[TM] CrIr [#51] (remark: doubtful: it includes the strain energy of another functional's geometry): enthalpy of formation = -0.18 eV/atom
[DFT-PBEsol] Y2Co3RuSi2Ge2 [#25], (1,1) superlattice: enthalpy of formation = -0.78 eV/atom
[DFT-r2SCAN] RuPtCoNi2Al3 [#160], (1,1) superlattice (remark: doubtful: it includes the strain energy of another functional's geometry): enthalpy of formation = -0.57 eV/atom
[DFT-HSE06] SrCaMgH6 [#164], (2,2) superlattice: enthalpy of formation = -0.46 eV/atom
[MS2] AgCuCdSnSe4 [#82] (remark: doubtful: it includes the strain energy of another functional's geometry): enthalpy of formation = -0.29 eV/atom
[DFT-PBEsol] Ga2VPO8 [#81], (2,2) superlattice: enthalpy of formation = -2.19 eV/atom
[PET-MAD-S 1.6 (machine-learned potential)] SiSe2 [#122]: enthalpy of formation = -0.51 eV/atom; vs lab value: SiSe2 (Ibam): formation enthalpy = -180 kJ/mol (298 K, thermochemical tables)
[DFT-HSE06] LaNi [P63/mmc] (remark: doubtful: it includes the strain energy of another functional's geometry): enthalpy of formation = -0.27 eV/atom; vs lab value: LaNi (CrB type, Cmcm): formation enthalpy = -49.6 kJ/mol, or -0.257 eV/atom
[DFT-PBEsol] LaPdAl2 [#63]: enthalpy of formation = -0.71 eV/atom
[DFT-r2SCAN] BaAu2Al2 [#129]: enthalpy of formation = -0.65 eV/atom
[PET-OMat-S (machine-learned potential)] Y4AgAuMg2 [#129], (2,2) superlattice: enthalpy of formation = -0.31 eV/atom
[DFT-PBEsol] In2Ga2PN2Sb [#5], (1,1) superlattice: enthalpy of formation = -0.05 eV/atom